formula  symmetry  case  functional  remark  result  observed
TiAl3O6  R3, No. 146  -  DFT (PBEsol)  -  maximum site-projected spin moment 0.860 μ_B; alloy formation enthalpy from the R-3c parent compounds Al2O3 and Ti2O3 101.8 meV atom⁻¹  -
Y3Sc2InN6  P2/m, No. 10  neutral yttrium vacancy (V_Y) (site 1 of 2), 24-atom cell  r2SCAN meta-GGA  -  maximum site-projected spin moment 0.369 μ_B  -
fergusonite gadolinium niobate  -  -  DFT (PBE)  -  maximum site-projected spin moment 6.779 μ_B  -
Co3Sn2S2  R-3m, No. 166  -  vdW-DF-cx  -  maximum site-projected spin moment 0.332 μ_B  ordered moment 0.32 μB (rhombohedral shandite-type, kagome Co layers, single crystal, for Co, 2 K, bulk magnetization)
(100)-oriented VNbO4 surface  I-4m2, No. 119  7.7 Å film  LDA+U  -  maximum site-projected spin moment 1.816 μ_B  -
CsLiMoO4  F-43m  Mg substituting for Li, 1 in 4  r²SCAN+rVV10  -  maximum site-projected spin moment 0.107 μ_B  -
Mg3Zn2O5  R-3m, No. 166  neutral magnesium vacancy (V_Mg) (site 1 of 2), 40-atom cell  r2SCAN meta-GGA  -  maximum site-projected spin moment 0.220 μ_B  -
Bi2FeAlO6  R3, No. 146  -  PBE+U  -  maximum site-projected spin moment 4.130 μ_B  -
(110)-oriented inverse Heusler Mn2CoAl surface  -  6.0 Å film  DFT (PBEsol)  doubtful  maximum site-projected spin moment 3.162 μ_B  -
MnNbO4  Cmmm, No. 65  -  DFT (PBE)  -  maximum site-projected spin moment 3.412 μ_B  -
Li2MgMn3O8  R-3m, No. 166  -  r2SCAN meta-GGA  -  maximum site-projected spin moment 2.573 μ_B  Li2MgMn3O8 (cation-ordered cubic spinel, P4332): ordered moment 3 μB (powder, for Mn, 1.8 K, SQUID magnetisation isotherm up to 7 T)
nickel carbonate (NiCO3)  R-3c, No. 167  -  DFT (PBE)  not the ground state  maximum site-projected spin moment 1.618 μ_B  ordered moment 1.9 μB (for Ni, at 4.5 K, by neutron diffraction, on a powder)
marcasite-type ruthenium diarsenide  Pnnm, No. 58  manganese-on-ruthenium substitution (Mn_Ru), 1 in 8  DFT (PBE)  -  maximum site-projected spin moment 1.349 μ_B  -
CuCrBr4  P2/m, No. 10  -  HSE06 hybrid DFT  -  maximum site-projected spin moment 3.008 μ_B  -
SiGe  P-1, No. 2  cobalt-on-silicon substitution (Co_Si) (next to 1 Ge and 3 Si), 1 in 16  r2SCAN meta-GGA  -  maximum site-projected spin moment 0.943 μ_B  -
(0001)-oriented hexagonal gadolinium oxide surface  -  17.5 Å film  DFT (PBE)  -  maximum site-projected spin moment 6.885 μ_B  -